Gd2Zr2O7 [Fd-3m] by Meep, on r²SCAN with the gap of HSE06 -> wire-grid extinction ratio (ER) at λ = 193 nm 12.6 dB, WGP transmittance at 193 nm 26 %
rhombohedral IrFe3Sc2 [R-3m] by r²SCAN -> net magnetic moment μ 1.10 μB per atom
monoclinic CrP2O7 [P21/c], temperature: 300 by Boltzmann equation in r²SCAN+U -> mean fractional linewidth ⟨Γ/ω⟩ at T = 300 K from the r2SCAN+U phonon Boltzmann equation 1.84 %, κC/(κP + κC) at T = 300 K (r2SCAN+U phonon BTE) 13.05 %
rhombohedral InGeTe3 [R-3], temperature: 600, bands: hse06, carriers: electrons, doping: 19 by strained cells' levels (r²SCAN, without spin-orbit coupling) -> deformation potential constant E1 for electrons 4.1 eV
orthorhombic Y2Ba2O5 [Pbam] by r²SCAN -> net magnetic moment μ 0.00 μB per atom
orthorhombic Mg2NaF5 [Cmcm] by r²SCAN -> mass density 2.90 g/cc, signed distance to the hull of all other phases (positive above) 48 meV atom⁻¹, crystal binding energy relative to isolated atoms 4.70 eV/atom
SrSc2Te4 [Pnma] by r²SCAN+rVV10, averaged at 300 K -> avg. mh* 0.45 m_e
Ba2NiRuO6 [Fm-3m] by r²SCAN -> average volume per atom 12.8 Å3/atom
orthorhombic GaKSb4 [Pnma], (203)-oriented surface by r²SCAN+rVV10 (remark: may be polar) -> specific surface energy 0.58 J m-2
tetragonal CdBeGe2As4 [I-42m] by Boltzmann equation in the hybrid HSE06 -> off-diagonal fraction κOD/κL at 300 K from phonon Boltzmann transport at the HSE06 level 0.42 %, average phonon linewidth as a percentage of frequency at 300 K from a BTE calculation at the HSE06 level 0.48 %
rhombohedral FeLi3F6 [R-3] by r²SCAN -> heat of formation -2.94 eV/atom
Y3Sc2Ge3 [P63/mcm] by r²SCAN -> shear modulus G 61 GPa, tensile modulus 146 GPa
monoclinic Cd3Te2Se [Cc] by an optimally tuned hybrid (PBE-based) -> optimally tuned αSR 35.1 %, Wannier spread Ω of the orbital used for tuning 3.37 Å²
orthorhombic FeGd3O6 [Cmc21] by derived from displacements and Berry phases for the dielectric response (r²SCAN) -> mean polar phonon frequency 228 1/cm
Ag2HgSnS4 [Pmn21] by r²SCAN, of the electrons alone, at long wavelengths -> optical birefringence 0.076, RI 2.829
orthorhombic PON [I212121] by r²SCAN+rVV10 -> heat of formation -1.32 eV/atom; vs observed: PON (alloy, I-42d): formation enthalpy = -371.7 kJ/mol (298 K, high-temperature solution calorimetry in sodium molybdate melt)
cadmium dolomite (MgCdC2O6) by HSE -> calculated direct band gap 6.60 eV
orthorhombic Y2BaO4 [Pnma], element: Ba by r²SCAN, harmonic -> RMS displacement of Ba along one axis at 298 K (r2SCAN) 0.079 Å
triclinic WTe3O12 [P-1] by r²SCAN -> net magnetic moment μ 0.00 μB per atom
Co3Al2B2 [P2/m] by r²SCAN -> shear modulus G 117 GPa, tensile modulus 295 GPa
trigonal LaSrTe2 [P-3m1] by r²SCAN+rVV10 -> shear modulus G 24 GPa, tensile modulus 62 GPa
triclinic BaSb8 [P-1] by r²SCAN -> net magnetic moment μ 0.00 μB per atom
rhombohedral SnPbO3 [R-3] by HSE06+D3 -> calculated direct band gap 4.26 eV, mass density 7.70 g/cc, signed distance to the hull of all other phases (positive above) 29 meV atom⁻¹; vs observed: SnPbO3 (phase not stated): density = 8.1 g/cm³; SnPbO3 (Fd-3m): band gap = 2.8 eV (powder, UV-vis diffuse reflectance)
orthorhombic ZrDy2S5 [Pnma], (011)-oriented surface by r²SCAN -> specific surface energy 0.69 J m-2